DFT results

Within PET-MAD-S 1.6 (machine-learned potential), YScZn2 (P4/mmm, no. 123) is found to have a compression modulus of 68 GPa. Within MACE-MPA-0 (machine-learned potential), LaAg2Al2 (I4/mmm, no. 139) (ε_[110] = +2%, uniaxial) (remark: without LO-TO splitting) is found to have a maximum zone-center phonon frequency (no LO-TO splitting) of 301 cm⁻¹. Within PET-OMAD-S (machine-learned potential), ZrCu2Ga (Fm-3m, no. 225) is found to have a V/N of 14.5 Å³ per atom. ZrSn5N8 (R-3m, no. 166) was studied in DFT-PBEsol (remark: without LO-TO splitting), where its maximum zone-center phonon frequency (no LO-TO splitting) equals 731 cm⁻¹. VB2F8 (C2/m, no. 12) was studied in rev-vdW-DF2, where its largest single-site spin moment (m_max) equals 2.694 μB. Within rigid-ion Morse (force field), MgSiO3 (C2/m) (remark: without LO-TO splitting) is found to have a maximum zone-center phonon frequency (no LO-TO splitting) of 924 cm⁻¹. As measured, MgSiO3 (R-3) has a highest zone-centre phonon of 802 cm⁻¹ (powder, 293 K, Raman spectroscopy). Pt2Au (Immm, no. 71) was studied in DFT-HSE06, where its near-Fermi-level density of states (DOS, window half-width ≈ 0.2 eV) equals 0.938 states/eV per atom and its mean carrier speed at the Fermi energy equals 4.586 10⁵ m/s. Ba3Mg2CdO6 (C2, no. 5) was studied in rSCAN (remark: doubtful), where its directional harmonic mean hole mass ⟨1/mh*⟩⁻¹ equals 5.623 m₀. 2H-SiC (sheared by +4.5% between the [1-100] and [11-20] axes) was studied in Tersoff (force field), where its energy relative to the unstrained structure equals 11.94 meV/atom and its τ equals 8.195 GPa. Fr2AgAsCl6 (Fm-3m) (+1.2% biaxial strain in the (001) plane) was studied in DFT-r2SCAN, where its calculated bandgap equals 1.47 eV. Be2Zn3S2Te3 (R3m, no. 160) was studied in DFT-PBEsol (remark: without LO-TO splitting), where its maximum zone-center phonon frequency (no LO-TO splitting) equals 506 cm⁻¹. ZrSeTe (F-43m, no. 216) was studied in DFT-PBEsol, where its arithmetic mean of the Voigt and Reuss shear moduli equals 17.75 GPa, its E_VRH equals 45.45 GPa, its second-order elastic constant C11 equals 53.77 GPa, its second-order elastic constant C12 equals 24.82 GPa, its second-order elastic constant C44 equals 20.35 GPa and its νH equals 0.280. rocksalt BaO (ε_[001] = +0.8%, uniaxial) was studied in rigid-ion Morse (force field), where its V/N equals 20.9 Å³ per atom. Ta2Mn3Be (R-3m) was studied in MACE-MPA-0 (machine-learned potential) (remark: without LO-TO splitting), where its maximum zone-center phonon frequency (no LO-TO splitting) equals 497 cm⁻¹. BaAuP (I41md) (on the lattice of BaAgP) was studied in DFT-r2SCAN, where its near-Fermi-level density of states (DOS, window half-width ≈ 0.2 eV) equals 0.039 states/eV per atom. K2Mg2Si2O7 (P-31m, no. 162) was studied in HSE06+BSE, where its refractive index at 589 nm including excitonic effects equals 1.751.